PBEsol run on hexagonal Hf4AlN3 (space group #194), C_N (site 1 of 2), 16.7% C finished: lattice constant a = 3.179 Å, lattice constant c = 24.65 Å, mean distance from the doped site to its 6 nearest neighbours = 2.234 Å, change in volume per atom = 1.127 %
PBE run on trigonal NbTiN2 (11-20) surface (space group #156), 4.8 Å film finished: mean distance to the nearest neighbour = 1.948 Å, distance between the film's outermost nuclei = 3.475 Å, shortest distance between two atoms = 1.909 Å
MACE-MPA-0 (machine-learned potential) run on monoclinic Nb2Cr2CN (010) surface (space group #11), 9.1 Å film finished: surface energy = 2.60 J/m²
PBEsol run on 2H-germanium, In_Ge, 1 in 36 finished: lattice constant a = 4.011 Å, lattice constant c = 6.653 Å, mean distance from the doped site to its 4 nearest neighbours = 2.566 Å, change in volume per atom = 0.897 %
r2SCAN run on orthorhombic AuCuSn2 (010) surface (space group #44), 10.5 Å film finished: work function = 4.63 eV
HSE06@PBE run on PbS (lead sulphide), two-dimensional (2D) nanosheet finished: electron affinity = 2.82 eV
PBE run on rhombohedral ordered Mg0.5Zn0.5O (11-20) surface (space group #160), 8.1 Å film finished: electron affinity = 3.61 eV
rev-vdW-DF2 run on TiTaAl6 (space group Cmmm), neutral Ta vacancy, 32-atom cell finished: density of states within about 0.4 eV of the Fermi level = 0.333 states/eV per atom
PBEsol run on orthorhombic TaW (110) surface (space group #67), 6.6 Å film finished: density of states within about 0.2 eV of the Fermi level = 1.148 states/eV per atom
PBE run on zinc blende gallium bismide (110) surface, 4.6 Å film finished: electron affinity = 3.79 eV
PBE+D3(BJ) run on Mg2Ge3O8, (100) film, about 10 Å thick (on the ordered crystal's own axes) finished: theoretical band gap = 3.20 eV
WC+SOC run on ScN (scandium mononitride), (001)-oriented film, about 11 Å thick, with Y for the outermost Sc (remark: doubtful: the gap is so narrow that the bands may be crossed or inverted) finished: theoretical band gap = 0.02 eV
PBEsol run on trigonal Bi2Se (space group #164), Mo_Bi (site 2 of 4), 12.5% Mo (remark: doubtful: the cells may be in different spin or electronic states, so their differences needn't come from the stated change) finished: lattice constant a = 4.067 Å, lattice constant c = 24.11 Å, mean distance from the doped site to its 6 nearest neighbours = 2.657 Å, change in volume per atom = -4.282 %
LDA run on rhombohedral CsICl2 (caesium dichloroiodide) (space group #166), (11-20) surface, 9.0 Å film finished: electron affinity = 3.90 eV
PBEsol run on marcasite iron disulphide (space group #58) finished: lattice constant a = 4.367 Å, lattice constant b = 5.333 Å, lattice constant c = 3.345 Å [observed: a = 4.445, b = 5.425, c = 3.386 Å (diffraction, on the paper's own axes)]
r2SCAN run on NiAs-type SnCu (space group #194), O_i[0], 32-atom cell finished: density of states within about 0.4 eV of the Fermi level = 0.291 states/eV per atom
r2SCAN run on TaNb5N6 (space group P-62m), (10-10) surface, 4.4 Å film finished: density of states within about 0.2 eV of the Fermi level = 0.770 states/eV per atom
LDA run on Cr2I2ClBr3, two-dimensional (2D) nanosheet finished: net moment = 0.75 μB per atom
r2SCAN run on Ge2Sb2Te5 (space group Cm), (010) surface, 6.0 Å film finished: mean distance to the nearest neighbour = 2.759 Å, distance between the film's outermost nuclei = 3.440 Å, shortest distance between two atoms = 2.699 Å
LDA run on cubic Ga3Te4 (space group #227) finished: Poisson's ratio (Hill average) = 0.398
r2SCAN run on MAX-phase Mo2GaC, under -0.75% of biaxial strain in the (0001) plane (on the ordered crystal's own axes) finished: density of states within about 0.4 eV of the Fermi level = 0.542 states/eV per atom
PBE run on orthorhombic Nb2CN (001) surface (space group #59), 6.3 Å film (remark: doubtful: it includes the strain energy of another functional's geometry) finished: surface energy = 1.91 J/m²
r2SCAN run on hexagonal NiAg (11-20) surface (space group #187), 8.1 Å film finished: spin polarisation near the Fermi level = -60.50 %, largest spin moment on one atom = 0.752 μB
PBEsol run on PtTe2, sheet finished: ionization potential = 4.80 eV
PBE run on InGa2Al3Te6, two-dimensional (2D) nanosheet finished: lattice constant a = 7.217 Å, height between the outermost atoms = 5.143 Å
PBE run on MoC (space group P63/mmc) (remark: doubtful) finished: mean Fermi velocity = 3.546 10⁵ m/s
PET-OMAD-S (machine-learned potential) run on orthorhombic CaHfPt2 (space group #38) finished: energy of formation = -0.87 eV per atom
SevenNet-0 (machine-learned potential) run on orthorhombic NaH2OCl (space group #63) finished: energy of formation = -1.40 eV per atom
PBEsol run on rock salt titanium mononitride (space group #225) finished: density of states within about 0.2 eV of the Fermi level = 0.420 states/eV per atom, mean Fermi velocity = 7.111 10⁵ m/s
HSE06@PBE run on orthorhombic Zr3N2O3 (space group #36), C_N (4-fold site), 25% C finished: theoretical widest gap near the Fermi level = 2.173 eV, net spin moment of the cell = 1 μB, largest spin moment on one atom = 0.216 μB
r2SCAN run on monoclinic Y2O3 (yttrium(III) oxide) (space group #11) finished: mean distance from Y to its 6 nearest neighbours = 2.324 Å
RPBE run on Pt2Ni3Cu, (001)-oriented film, about 12 Å thick ({101} on the underlying tetragonal axes), with Co for the outermost Ni finished: net moment = 0.56 μB per atom